First-principles data

compound  space group  case  experimental value  method  remark  magnetic moment [μB/atom]
Sr2FeMoSe6  Fm-3m  -  -  LDA (VWN)  -  0.41
rutile VO$_{2}$  -  under uniaxial strain of +2.4% in the [110] direction  -  SCAN  -  0.33
SnReS$_{2}$Se$_{2}$  No. 164  -  -  DFT (LDA)  -  0.10
Fe2Ru4InGa  P4/mmm  -  -  DFT-r2SCAN  -  0.86
Ba2RuBiO6  Fm-3m  -  -  PBEsol+SOC  not the ground state  0.30
MnCoB$_{2}$ (manganese cobalt boride)  No. 26  at p = 2 GPa  Co0.5Mn0.5B (alloy, Pnma) at ambient pressure: saturation moment per atom 0.4245 μB (VSM)  DFT-PBEsol  -  0.48
MnGeTe$_{3}$  No. 148  antiferromagnetic order between adjacent (0001) planes  -  DFT-HSE06  -  0.00
Fe$_{2}$Pr$_{2}$O$_{3}$Se$_{2}$  No. 139  -  -  v2-sregTM  -  1.21
SmCoGe (samarium cobalt germanide)  No. 129  -  -  DFT-r2SCAN  -  2.03
FeMnCo$_{2}$Ni$_{8}$ intermetallic  No. 162  -  -  DFT-HSE06  -  1.45
Mn5Ga2Pb  I-4m2  -  -  DFT-HSE06  not the ground state  0.00
CuCrO$_{2}$ (copper chromium oxide)  No. 194  -  -  M11  -  0.75